First-principles data

* Pb$_{6}$BAs$_{5}$O$_{20}$ in P$\bar{4}$, no. 81: DD-RSH-CAM with spin-orbit coupling calculated energy by which the lowest direct gap exceeds the band gap with the DD-RSH-CAM functional 0.10 eV
* AuBiO$_{2}$ in P2$_{1}$/m, no. 11: HSE06 hybrid DFT calculated bandgap energy 2.02 eV
* Fe3Pt in Fm-3m: r2SCAN meta-GGA average vacancy-set energy 1.19 eV
* Bi$_{3}$PbIn$_{4}$ in I4/mcm, no. 140: r2SCAN+rVV10 modulus of rigidity (G) 12 GPa, E 33 GPa
* SnGeSi2 in I-42d: r2SCAN meta-GGA enthalpy of formation 0.10 eV/atom
* MgCu2-type Al$_{2}$La: r2SCAN+rVV10 modulus of rigidity (G) 49 GPa, E 120 GPa
* CrNb$_{4}$Si$_{3}$ in I4/mcm, no. 140: r2SCAN meta-GGA modulus of rigidity (G) 113 GPa, E 283 GPa
* Ba$_{2}$GeO$_{4}$ in Pna2$_{1}$, no. 33: r2SCAN meta-GGA modulus of rigidity (G) 31 GPa, E 81 GPa
* AgCuPr$_{2}$ in P4/mmm, no. 123: r2SCAN meta-GGA enthalpy of formation -0.18 eV/atom
* Al$_{3}$Fe$_{8}$ in R$\bar{3}$m, no. 166: DFT (PBEsol) bulk modulus B 181 GPa
* La2TaN3 in Immm: r2SCAN meta-GGA modulus of rigidity (G) 91 GPa, E 229 GPa
* sulvanite-type TaCu$_{3}$Te$_{4}$, (100) slab: the study of adsorption in HSE06 (starting from r2SCAN+rVV10's structures) HSE06 adsorption energy of O 1.50 eV, HSE06 adsorption energy of S 0.62 eV, difference in adsorption energies (O minus S) at the HSE06 level 0.88 eV
* W in Pm$\bar{3}$n, no. 223, (111) slab: r2SCAN meta-GGA γ$_{surf}$ 3.96 J/m^2; vs experimental value: W (Im-3m): mean surface energy 2.8 J/m² (crystal-vapor)
* half-Heusler RhZrSb: r2SCAN meta-GGA modulus of rigidity (G) 69 GPa, E 180 GPa
* WSrO$_{4}$ in P4/nbm, no. 125, spin polarization neglected: r2SCAN meta-GGA calculated bandgap energy 4.29 eV
* CdMgLi$_{2}$P$_{2}$ in P$\bar{4}$m2, no. 115: HSE06+D3 calculated bandgap energy 1.99 eV
* Ta$_{2}$YN$_{4}$ in Cmcm, no. 63, (130) slab: r2SCAN meta-GGA γ$_{surf}$ 1.44 J/m^2
* Ti$_{2}$Ba$_{3}$O$_{7}$ in I4/mmm, no. 139: HSE06 hybrid DFT calculated minimum direct band gap 3.43 eV
* Mo$_{2}$ZnO$_{4}$ in Ima2, no. 46, (010) slab: r2SCAN meta-GGA ionization potential 3.70 eV
* Cr$_{2}$W in I4/mmm, no. 139, spin polarization neglected: r2SCAN meta-GGA calculated bandgap energy 0.00 eV
* SnLa$_{2}$I$_{8}$ in C2/m, no. 12: HSE06 hybrid DFT calculated minimum direct band gap 2.56 eV, calculated band-gap energy (incl. SOC) 2.30 eV
* AuSi in Cmcm, no. 63, (001) slab: r2SCAN meta-GGA γ$_{surf}$ 0.92 J/m^2
* TiSrN$_{2}$ in P4/nmm, no. 129: r2SCAN meta-GGA calculated bandgap energy 1.18 eV; vs experimental value: band gap 1.63 eV (polycrystal, optical absorption edge)
* Al$_{3}$Fe$_{4}$Si in C2/m, no. 12: r2SCAN meta-GGA highest magnetic moment on any atom 1.90 μB, magnetization 0.00 T, spin polarization ratio at the Fermi energy (absolute value) 0.00 %, energetic preference for ferromagnetism over the lowest-lying alternative ordering -31 meV per magnetic atom
* BiInSe in Pnma: HSE06 hybrid DFT HSE06 hole complexity factor 5.6, m$_{h}$* in the lightest direction (HSE06) 0.11 m_e, HSE06-calculated hole mass m$_{h}$ along the highest-mass direction 1.13 m_e, minimum same-k energy spacing between the topmost valence band and the next near the valence band maximum in HSE06 0.03 eV, assured hole complexity factor calculated with the HSE06 hybrid functional 5.6, assured valence-band density of states effective mass at the HSE06 level 0.87 m_e
* N$_{8}$Te$_{6}$ in R$\bar{3}$, no. 148, spin polarization neglected: r2SCAN meta-GGA enthalpy of formation 1.00 eV/atom
* Fe6Ga in R-3m: r2SCAN meta-GGA modulus of rigidity (G) 71 GPa, E 186 GPa
* Sr3ZrSn12O16 in P1: r2SCAN meta-GGA bulk modulus B 30 GPa
* chalcopyrite GaCuS$_{2}$ in I$\bar{4}$2d, no. 122: DD-RSH-CAM calculated E$_{g}$ (DD-RSH-CAM) 2.97 eV; vs experimental value: band gap 2.43 eV
* Cu$_{2}$YO$_{4}$ in C2/c, no. 15: r2SCAN meta-GGA bulk modulus B 175 GPa
* c-ZrO$_{2}$: r2SCAN meta-GGA magnetic moment per atom 0.00 Bohr magnetons per atom
* Ga$_{2}$Zn$_{3}$Se$_{6}$ in C2, no. 5: r2SCAN meta-GGA modulus of rigidity (G) 28 GPa, E 70 GPa